Fe₄In₃C₂ (P4/mmm) was studied in DFT (PBE), where its volume per atom equals 13.6 Å3/atom. Within PET-OMAD-S (machine-learned potential), RbBC₇ (Amm2) is found to have a volume per atom of 13.7 Å3/atom. TaPtS₄ (C2/m) (at 1 GPa) was studied in optB88-vdW, where its volume per atom equals 19.7 Å3/atom. SrIn₂SbP (P6₃mc) (+1.5% uniaxial strain along [0001]) was studied in DFT (PBE), where its volume per atom equals 31.3 Å3/atom. PbSnS₂ (R3̄m) was studied in DFT (LDA), where its volume per atom equals 23.9 Å3/atom. Within SevenNet-l3i5 (machine-learned potential), Ti₂N₂O (Cmc2₁) is found to have a volume per atom of 16.8 Å3/atom. Within SevenNet-0+D3(BJ) (machine-learned potential), ordered Ta₀.₅Nb₀.₅P (Imm2) is found to have a volume per atom of 15.6 Å3/atom. Mn₃CoSi₄ (R3) was studied in DFT (PBE), where its volume per atom equals 11.3 Å3/atom. Experimentally, unstrained ScAlO3 (Pnma) has a volume of 9.30 Å³/atom (293 K, diffraction). Within RPBE, ScAlO₃ (R3c) (-1.2% uniaxial strain along [0001]) is found to have a volume per atom of 10.1 Å3/atom. ordered Ti₀.₅Zr₀.₅O₂ (Cmmm) was studied in PET-OMat-S (machine-learned potential), where its volume per atom equals 11.9 Å3/atom. ordered AlAs₀.₅Sb₀.₅ (R3m) (-2% biaxial strain in the (11-20) plane) was studied in PBEsol+D3(BJ), where its volume per atom equals 25.0 Å3/atom. Within CHGNet 0.3.0 (machine-learned potential), FePt2Ni9 (P4/mmm) (+3% biaxial strain in the (110) plane) is found to have a volume per atom of 12.1 Å3/atom.